ordered VSe1.5S0.5 (P-6m2)
functional: r2SCAN+rVV10
V/N: 19.8 Å³/atom

La2Co7 (R-3m)
functional: r²SCAN
V/N: 15.4 Å³/atom

Na2HPO3·5H2O (Pmn21)
functional: r²SCAN
V/N: 9.4 Å³/atom
experimental value: volume = 9.72 Å³/atom (diffraction)

Mn5Si3-type Zr5Si3 (P63/mcm)
functional: LDA
V/N: 18.4 Å³/atom
experimental value: volume = 18.71 Å³/atom (diffraction)

BaInSnH (P3m1)
functional: HSE06
V/N: 26.7 Å³/atom

Lu12RuTa3O28 (C2)
functional: r²SCAN
V/N: 12.7 Å³/atom

Cu15AgGa4 (P4/mmm)
functional: r²SCAN
V/N: 12.3 Å³/atom

Ag3InF6 (P2_1/c)
functional: r²SCAN
V/N: 14.8 Å³/atom

NdBi2O4Cl (P4/mmm)
functional: r²SCAN
V/N: 17.5 Å³/atom
experimental value: volume = 17.16 Å³/atom (diffraction)

Hg16ZnBe15Te32 (I-4)
functional: HSEsol
V/N: 27.3 Å³/atom

CrHf7Zr8O32 (I-42m)
functional: PBE0
V/N: 11.0 Å³/atom

Fe5Al6 (Immm)
functional: r²SCAN
V/N: 13.3 Å³/atom